Q: What does HSEsol give for SnBiAgSe3 (space group R3m)?
A: The ΔHf is -0.3 eV per atom.

Q: What does DFT (r2SCAN) give for Li4TiO4 (space group I41/a)?
A: The net magnetization is 0.0 Bohr magnetons per atom.

Measurements on TaP (I41md) find a bulk modulus of 225 GPa (synchrotron XRD in a diamond anvil cell).
Q: What does DFT (PBE) give for TaP (space group P-6m2)?
A: The bulk elastic modulus is 202 GPa.

Q: What does DFT (r2SCAN) give for ZrCuF6 (space group I4/m)?
A: The volume is 16 Å³/atom.